crystal	symmetry	case	functional	remark	bulk modulus [GPa]	experiment
Ba	Im-3m	-	r²SCAN	-	9	bulk modulus 10 GPa
LiInS2	P3m1	-	GGA-PBEsol	-	37	-
RuNi3GeSi3	R3	-	MACE-MPA-0 (machine-learned potential)	-	180	-
Ta3Nb4TiC4	P3m1	-	MACE-MPA-0 (machine-learned potential)	-	241	-
K4PtNiH4	P4/mmm	-	MACE-MPA-0+D3(BJ) (machine-learned potential)	-	17	-
ScInN2 (scandium indium nitride)	P3m1	-	GGA-PBEsol	-	139	-
MoRuSi (molybdenum ruthenium silicide)	F-43m	-	MACE-MPA-0 (machine-learned potential)	-	225	-
Cu (copper)	-	-	r²SCAN	-	164	bulk modulus 140 GPa (293 K, soft)
zinc-blende SiGe	F-43m	at 4 GPa	DFT-LDA	-	102	-
Li2HfWO6 (lithium hafnium tungsten oxide)	P4/m	-	GGA-PBEsol	-	146	-
Mo3C2Si	P6_3/mmc	-	GGA-PBEsol	-	267	-
HgGa2S4	Aem2	-	SevenNet-l3i5 (machine-learned potential)	-	34	HgGa2S4 (defect chalcopyrite, I-4): bulk modulus 48.1 GPa (powder, high-pressure experiment)
FeSi-type RuSi	P213	-	r²SCAN	-	222	-
hexagonal Li3P	P63/mmc	-	PET-OMat-S (machine-learned potential)	-	40	bulk modulus 30 GPa (hexagonal Na3As-type, powder, 300 K, XRD pressure-volume data)
VBr2 (vanadium(II) bromide)	P-3m1	-	PET-OMat-S+D3(BJ) (machine-learned potential)	not the ground state	27	bulk modulus 23.9 GPa
TaCu intermetallic	P-6m2	-	GGA-PBE	-	166	-
Zr2PdNi	P4/mmm	-	EAM (force field)	doubtful: it relaxed to a cell whose proportions differ from the given one's by over 8%	136	-
Hf2SiNb2N5	Immm	-	SevenNet-0 (machine-learned potential)	-	180	-
Sb4GaVSe10	Cm	-	PET-MAD-S 1.6 (machine-learned potential)	-	16	-
YSc2N3 (yttrium scandium nitride)	P-3m1	-	revPBE	-	172	-
Zn6GaAl3O12 (zinc gallium aluminum oxide)	Cm	-	SevenNet-l3i5 (machine-learned potential)	-	164	-
ScNi2In intermetallic	Fm-3m	-	PET-OMat-S (machine-learned potential)	-	122	-
FeRhAsBi	P3m1	-	PET-OMat-S (machine-learned potential)	not the ground state	71	-
B1 scandium phosphide	-	-	GGA-PBE	-	98	-
InAl2P3 (indium aluminum phosphide)	P3m1	-	PET-OMat-S (machine-learned potential)	-	74	-
Nb2SiC	P4/mmm	-	PET-OMAD-S (machine-learned potential)	-	207	-
KCaI3 (potassium calcium iodide)	P4/mbm	-	PET-MAD-S 1.6 (machine-learned potential)	-	17	-
gray antimony (Sb)	-	-	GGA-PBE	-	34	bulk modulus 38.3 GPa (measurement temperature between 1 and 300 K)
CsGaSeTe	Fmmm	-	PET-OMAD-S (machine-learned potential)	-	20	-
MnFePt6 intermetallic	P4/mmm	-	MACE-MPA-0 (machine-learned potential)	-	238	-
Ti7NiSi8	Pm	-	PET-OMat-S (machine-learned potential)	-	142	-
Mg3SiTe	Pmmm	-	MACE-MPA-0 (machine-learned potential)	-	39	-